Simulation summary

r2SCAN run on barium cobalt nitride Ba3CoN3 (P6_3/m, no. 176) finished: volume = 22.8 Å³/atom
r2SCAN run on α-quartz-type GaAsO4(10-11) surface (P3_121, no. 152) finished: surface energy = 0.95 J/m2
HSE06 run on CsAgS3 (C2/c) finished: theoretical band gap = 2.15 eV
HSE06 run on Ag4Ir3BS8O32 (C2/m, no. 12) finished: formation energy = -1.05 eV/atom
HSE06 run on K2SiS3 (C2/m, no. 12) finished: magnetic moment = 0.00 μB/atom
r2SCAN run on strontium calcium oxide Sr4CaO5 (C2/m, no. 12) finished: theoretical band gap = 3.85 eV
r2SCAN+rVV10 run on CdSiN2 (Pna2_1, no. 33) finished: volume = 11.8 Å³/atom
r2SCAN+rVV10 run on nickel sulfide Ni3S8 (R-3, no. 148) finished: formation energy = -0.33 eV/atom
r2SCAN run on Tc-Fe-Al compound TcFe3Al2 (Cmmm, no. 65) finished: largest atomic moment = 2.91 μB, magnetisation = 0.00 T, size of the spin polarisation at Fermi level = 0.00 %, lead of parallel spins over the best other order = -21 meV per magnetic atom
r2SCAN, against HSE06's band edges run on ZnMoO4 (P-1), interstitial Na finished: defect's donor level, below the conduction-band bottom = 1.28 eV, defect's deepest level, from the nearer band edge = 1.28 eV
HSE06+D3 run on Mo7TeF48 (Immm) finished: theoretical band gap = 6.14 eV
r2SCAN run on rock-salt BaTe, nonmagnetic calculation finished: volume = 44.0 Å³/atom [lab value: BaTe (Fm-3m): volume = 42.62 Å³/atom (diffraction)]
r2SCAN run on La2Pd4GaGe3 (P4mm), (103) surface finished: adsorption energy of whole H2S in r2SCAN = -0.62 eV
r2SCAN run on scandium zinc nitride Sc2ZnN (P6_3/mmc, no. 194), (0001) surface finished: surface energy = 1.55 J/m2
optB86b-vdW run on mercury gold selenide HgAu2Se2 (C2/m, no. 12) finished: volume = 26.2 Å³/atom
r2SCAN+rVV10 run on Bi2TeS5 (Pmmn, no. 59) finished: exfoliation energy = 32.2 meV/Å², exfoliation energy without the dispersion term = 17.75 meV/Å²
r2SCAN run on Hf48PN15 (R-3, no. 148), nonmagnetic calculation finished: volume = 17.6 Å³/atom
r2SCAN run on scandium silicide Sc5Si3 (P6_3/mcm, no. 193), nonmagnetic calculation finished: volume = 19.6 Å³/atom
vdW-DF-cx run on Zr2PSe2 (R-3m, no. 166) finished: volume = 21.6 Å³/atom
r2SCAN run on palladium germanide Pd4Ge (P-1, no. 2), (1 1 3) surface finished: work function = 4.89 eV
PBEsol run on niobium boride Nb3B2 (P4/mbm, no. 127), H interstitial defect (H_{i}) finished: binding energy of one added H atom = 0.08 eV, volume that one added H atom takes up = 2.8 Å³, change of the cell's net moment with one H atom added = 0.00 μB
r2SCAN run on Mg-Au-In compound Mg3Au2In (Pmc2_1, no. 26) finished: volume = 19.6 Å³/atom
r2SCAN run on Sr-Mg-Pd compound SrMg4Pd (Pmma, no. 51) finished: shear modulus = 18 GPa, Young's modulus = 47 GPa
r2SCAN run on tantalum vanadium silicide Ta2V3Si3 (Ibam, no. 72) finished: bulk modulus = 214 GPa